First-principles data

r2SCAN run on CaBaSbH in P6_3mc finished: ρ = 3.785 g/cm³, mean nearest-neighbour distance = 2.644 angstrom, a = 5.107 angstrom, unit cell dimension c = 11.66 angstrom, average Sb-site bond length (3 nearest neighbors) = 3.066 angstrom
r2SCAN run on PtZr2SiGe in I4/m finished: ρ = 9.185 g/cm³, mean nearest-neighbour distance = 2.556 angstrom, a = 9.150 angstrom, unit cell dimension c = 8.262 angstrom, average Zr-site bond length (15 nearest neighbors) = 3.086 angstrom
r2SCAN run on alpha-V2Zn2O7 in C2/c finished: ρ = 3.951 g/cm³, mean nearest-neighbour distance = 1.741 angstrom, a = 7.468 angstrom, cell length b = 8.263 angstrom, unit cell dimension c = 10.10 angstrom, conventional-cell β = 111.6 deg; vs lab value: a = 7.428, b = 8.329, c = 10.089 Å (alpha, monoclinic, 300 K, powder XRD, on the paper's own axes)
PBEsol run on Zn2Pt2Co2ZrHf in P-4m2 finished: ρ = 12.75 g/cm³, mean nearest-neighbour distance = 2.675 angstrom, a = 4.370 angstrom, unit cell dimension c = 6.195 angstrom, average Pt-site bond length (8 nearest neighbors) = 2.678 angstrom
r2SCAN run on AlTi4C2N3 in R3m finished: ρ = 4.937 g/cm³, mean nearest-neighbour distance = 2.089 angstrom, a = 2.997 angstrom, unit cell dimension c = 36.90 angstrom, average Al-site bond length (6 nearest neighbors) = 2.062 angstrom
r2SCAN run on Zr3C2 in P4/mbm finished: ρ = 7.254 g/cm³, mean nearest-neighbour distance = 2.171 angstrom, a = 6.305 angstrom, unit cell dimension c = 3.429 angstrom, C-site bond distance averaged over the first neighbor shell = 1.634 angstrom
PBEsol run on CuMgKTe2 in P2/c finished: ρ = 4.175 g/cm³, mean nearest-neighbour distance = 2.742 angstrom, a = 8.220 angstrom, cell length b = 6.116 angstrom, unit cell dimension c = 6.595 angstrom, conventional-cell β = 113.5 deg
r2SCAN run on TaCd2ScO6 in P4/mmm finished: ρ = 7.065 g/cm³, mean nearest-neighbour distance = 2.099 angstrom, a = 3.989 angstrom, unit cell dimension c = 8.076 angstrom, average Cd-site bond length (12 nearest neighbors) = 2.853 angstrom
PBEsol run on LiCrS2 in P-3m1 (remark: not the ground state) finished: ρ = 3.358 g/cm³, mean nearest-neighbour distance = 2.434 angstrom, a = 3.454 angstrom, unit cell dimension c = 5.889 angstrom, average S-site bond length (6 nearest neighbors) = 2.482 angstrom; vs lab value: density = 3.26 g/cm³ (ordered NiAs type, X-ray density, X-ray diffraction), a = 3.464, c = 6.037 Å
HSE06 run on CdMgGe2As4 in P1 finished: ρ = 4.830 g/cm³, mean nearest-neighbour distance = 2.488 angstrom, a = 7.013 angstrom, cell length b = 7.020 angstrom, unit cell dimension c = 13.36 angstrom
r2SCAN run on Lu2Pd5B4 in Fmmm finished: ρ = 10.38 g/cm³, mean nearest-neighbour distance = 2.169 angstrom, a = 5.344 angstrom, cell length b = 9.238 angstrom, unit cell dimension c = 11.99 angstrom, average Pd-site bond length (4 nearest neighbors) = 2.387 angstrom
r2SCAN run on CdTa2Mo in P4/mmm finished: ρ = 13.20 g/cm³, mean nearest-neighbour distance = 2.807 angstrom, a = 3.294 angstrom, unit cell dimension c = 6.613 angstrom, average Ta-site bond length (9 nearest neighbors) = 2.869 angstrom
r2SCAN run on GaNiW6 in Pm-3, +3.6% equibiaxial strain in (110) finished: ρ = 16.32 g/cm³, mean nearest-neighbour distance = 2.554 angstrom, minimum first-shell distance around W = 2.471 angstrom, maximum first-shell W–neighbour separation r_max = 3.146 angstrom, ε_⊥ (normal to the (110) plane) = -2.897 %
PBEsol run on ZrAg3Se4 in Pc finished: ρ = 5.978 g/cm³, mean nearest-neighbour distance = 2.522 angstrom, a = 7.267 angstrom, cell length b = 8.306 angstrom, unit cell dimension c = 7.048 angstrom, conventional-cell β = 107.4 deg
r2SCAN run on TiCu2N2 in P-3m1 finished: ρ = 6.665 g/cm³, mean nearest-neighbour distance = 2.077 angstrom, a = 3.014 angstrom, unit cell dimension c = 6.427 angstrom, average Cu-site bond length (3 nearest neighbors) = 2.094 angstrom
r2SCAN run on BiCu3Te4 in P-43m finished: ρ = 6.585 g/cm³, mean nearest-neighbour distance = 2.617 angstrom, a = 6.122 angstrom, average Te-site bond length (3 nearest neighbors) = 2.572 angstrom
PBEsol run on ZrNbSi2Bi2 in P4mm finished: ρ = 9.100 g/cm³, mean nearest-neighbour distance = 2.771 angstrom, a = 3.736 angstrom, unit cell dimension c = 8.604 angstrom, average Bi-site bond length (9 nearest neighbors) = 3.162 angstrom
r2SCAN run on Cd2Zn2STe3 in R3m finished: ρ = 5.432 g/cm³, mean nearest-neighbour distance = 2.619 angstrom, a = 4.347 angstrom, unit cell dimension c = 43.17 angstrom, average Cd-site bond length (4 nearest neighbors) = 2.746 angstrom
HSE06 run on AlIn3Sb4 in Amm2 finished: ρ = 5.317 g/cm³, mean nearest-neighbour distance = 2.753 angstrom
PBEsol run on SnIn2Ag4 in R-3m finished: ρ = 9.337 g/cm³, mean nearest-neighbour distance = 2.898 angstrom, a = 3.174 angstrom, unit cell dimension c = 47.69 angstrom, average Ag-site bond length (6 nearest neighbors) = 2.907 angstrom
r2SCAN run on ReCoY2CSi2 in Cm finished: ρ = 7.133 g/cm³, mean nearest-neighbour distance = 2.201 angstrom, a = 10.80 angstrom, cell length b = 4.005 angstrom, unit cell dimension c = 6.819 angstrom, conventional-cell β = 129.2 deg
PBEsol run on V2CaO6 in C2/m finished: ρ = 3.622 g/cm³, mean nearest-neighbour distance = 1.791 angstrom, a = 9.319 angstrom, cell length b = 3.582 angstrom, unit cell dimension c = 7.089 angstrom, conventional-cell β = 112.8 deg; vs lab value: a = 10.049, b = 3.671, c = 7.033 Å (powder XRD, on the paper's own axes)
PBEsol run on Co5AgCu in I4mm finished: ρ = 9.610 g/cm³, mean nearest-neighbour distance = 2.444 angstrom, a = 2.544 angstrom, unit cell dimension c = 24.90 angstrom, average Ag-site bond length (12 nearest neighbors) = 2.671 angstrom
r2SCAN run on SnTaBa2O6 in P4/mmm finished: ρ = 7.668 g/cm³, mean nearest-neighbour distance = 2.212 angstrom, a = 4.153 angstrom, unit cell dimension c = 8.417 angstrom, average Ta-site bond length (6 nearest neighbors) = 2.037 angstrom
PBEsol run on Zn2HgBeSe4 in R3m finished: ρ = 6.055 g/cm³, mean nearest-neighbour distance = 2.384 angstrom, a = 3.968 angstrom, unit cell dimension c = 39.59 angstrom, average Se-site bond length (4 nearest neighbors) = 2.453 angstrom
HSE06 run on SnGeO4 in I-4m2 finished: ρ = 5.922 g/cm³, mean nearest-neighbour distance = 1.913 angstrom, a = 3.850 angstrom, unit cell dimension c = 9.658 angstrom, average Sn-site bond length (6 nearest neighbors) = 2.029 angstrom
HSE06 run on LiCuIn2Se2S2 in C2 finished: ρ = 4.571 g/cm³, mean nearest-neighbour distance = 2.424 angstrom, a = 8.083 angstrom, cell length b = 11.48 angstrom, unit cell dimension c = 5.709 angstrom, conventional-cell β = 134.3 deg
r2SCAN+rVV10 run on Sn3SSe2Te3 in P3m1 finished: ρ = 5.943 g/cm³, mean nearest-neighbour distance = 2.804 angstrom, a = 3.941 angstrom, unit cell dimension c = 19.30 angstrom, Sn-site bond distance averaged over the first neighbor shell = 2.801 angstrom
r2SCAN run on Au5Ir3 in P4/mmm finished: ρ = 19.95 g/cm³, mean nearest-neighbour distance = 2.799 angstrom, a = 2.799 angstrom, unit cell dimension c = 16.59 angstrom, average Au-site bond length (12 nearest neighbors) = 2.857 angstrom
PBEsol run on Sn3Ge5S8 in Cm finished: ρ = 4.860 g/cm³, mean nearest-neighbour distance = 2.612 angstrom, a = 6.800 angstrom, cell length b = 3.859 angstrom, unit cell dimension c = 25.49 angstrom, conventional-cell β = 94.52 deg
rVV10 run on C10H24As2O4 in C2/m finished: ρ = 1.559 g/cm³, mean nearest-neighbour distance = 1.237 angstrom, a = 12.52 angstrom, cell length b = 8.412 angstrom, unit cell dimension c = 8.315 angstrom, conventional-cell β = 119.3 deg
r2SCAN run on Ga2Nb3 in P4/mbm finished: ρ = 8.314 g/cm³, mean nearest-neighbour distance = 2.571 angstrom, a = 6.901 angstrom, unit cell dimension c = 3.508 angstrom, average Ga-site bond length (9 nearest neighbors) = 2.678 angstrom; vs lab value: a = 6.922, c = 3.5 Å (diffraction)